Calculated properties

rev-vdW-DF2 gives TiMoS₂Te₂ (P6̄m2) (remark: doubtful) a mean density of states in a window of roughly ±0.4 eV centred on EF of 0.588 states/eV per atom.
GGA-PBEsol predicts that a neutral C interstitial in FeB-type TiSi (Pnma) (32-atom cell) has a mean density of states in a window of roughly ±0.4 eV centred on EF of 0.437 states/eV per atom.
AM05 gives Ga at the Cd position (GaCd) (site 1 of 2) in ordered Cd₀.₄Zn₀.₆S (Cm) (1 out of 6) (remark: doubtful: the moment doesn't fit the electron count, so bands are partly filled on this k-mesh) a theoretical max. energy gap near EF of 1.142 eV and a theoretical energy gap between occupied and unoccupied states of 0.000 eV.
GGA-PBE predicts that calcite CaCO₃ has a volume of 12.6 Å³/atom. Experiment gives CaCO3 (R-3c) a volume of 12.27 Å³/atom (diffraction).
GGA-PBE gives AgAlSSe (Cc) an electron effective mass m* of 0.17 mₑ.
GGA-PBEsol gives a (010) slab of ordered Hf₀.₅Zr₀.₅O₂ (P2₁/m) (3.6 Å thin film) an ionization potential of 6.14 eV.
GGA-PBE predicts that a neutral N-site vacancy (VN) in ordered Al₀.₇₅In₀.₂₅N (P4̄3m) (periodic cell with 32 atoms) (remark: doubtful: the moment doesn't fit the electron count, so bands are partly filled on this k-mesh) has a net magnetic moment of the simulation cell (spin only) of 0.599 μB and a largest on-site spin moment of 0.030 μB.
GGA-PBE gives a (112̄0) slab of Mn₂NiAuSb₂ (R3m) (6.4 Å thin film) a net magnetization of 1.41 μ_B/atom.
GGA-PBEsol gives a (010) slab of ordered Ge₀.₅Si₀.₅O₂ (P2₁2₁2) (9.4 Å thin film) a CBM depth below vacuum of 4.45 eV.
HSE06@PBE predicts that the (100) surface of ZrO2 (P42/nmc) (9.0 Å film) has a CBM depth below vacuum of 1.37 eV. When ZrO2 (phase not stated) is measured, the electron affinity is 2.5 eV.
r²SCAN+rVV10 predicts that a (0001) slab of trigonal Te (9.9 Å thin film) (remark: doubtful: it includes the strain energy of another functional's geometry) has a surface energy γ of 0.49 J m⁻².
PET-MAD-S 1.6 (machine-learned potential) predicts that a (101̄1) slab of C (R3̄) (H-passivated thin film, t = 7.1 Å) has a γ (relative to bulk and molecular H₂) of -1.674 J m⁻².
GGA-PBEsol predicts that Cs₄SnPb₃Cl₁₂ (Im3̄m) (remark: doubtful: the cell and its end members may not have kept one structure) has a ΔH_mix relative to CsPbCl₃ (Pm3̄m) and CsSnCl₃ (Pm3̄m) of 0.877 meV atom⁻¹.
GGA-PBEsol gives In₂O₃ (Pbcn) a volume of 12.3 Å³/atom. As measured, In2O3 (R-3c) has a volume of 12.61 Å³/atom (diffraction).
DFT-LDA gives Zr₃RuW₂Si₃ (Amm2) (remark: doubtful: it includes the strain energy of another functional's geometry) a formation energy per atom of -0.72 eV per atom.
MACE-MPA-0 (machine-learned potential) gives hexagonal GdCl₃ a volume of 25.4 Å³/atom. Experimentally, it has a volume of 24.09 Å³/atom (diffraction).
GGA-PBEsol predicts that the (11-20) surface of PtCuSn2 (P-3m1) (8.2 Å film) has a mean density of states in a window of roughly ±0.2 eV centred on EF of 0.541 states/eV per atom.
GGA-PBE gives the (10-10) surface of Nb2AlC MAX phase (P63/mmc) (5.4 Å film) an avg. NN distance rNN of 2.293 Å, a film thickness measured between the outermost atomic centers of 5.779 Å and a smallest interatomic separation of 2.146 Å.
GGA-PBE predicts that a (010) slab of VMoH (Cm) (6.3 Å thin film) has a work function of 4.01 eV.
DFT-LDA gives neutral antisite Si on the P sublattice (SiP) in pyrite-type SiP₂ (periodic cell with 24 atoms) a mean density of states in a window of roughly ±0.4 eV centred on EF of 0.193 states/eV per atom.
r²SCAN predicts that a (010) slab of ordered Mg₀.₂₅Cd₀.₂₅Zn₀.₅O (Amm2) (3.9 Å thin film) has an avg. NN distance rNN of 1.941 Å, a film thickness measured between the outermost atomic centers of 2.811 Å and a smallest interatomic separation of 1.915 Å.
r²SCAN predicts that the (010) surface of HfZrH4 (C2/m) (5.3 Å film) has a mean density of states in a window of roughly ±0.2 eV centred on EF of 0.311 states/eV per atom.
optB88-vdW predicts that SnCdTe₂ (R3̄m) (remark: doubtful) has a mean density of states in a window of roughly ±0.4 eV centred on EF of 0.224 states/eV per atom.
PET-MAD-S 1.6 (machine-learned potential) gives Li₂La₂Si₃ (Cmcm) a volume of 21.1 Å³/atom.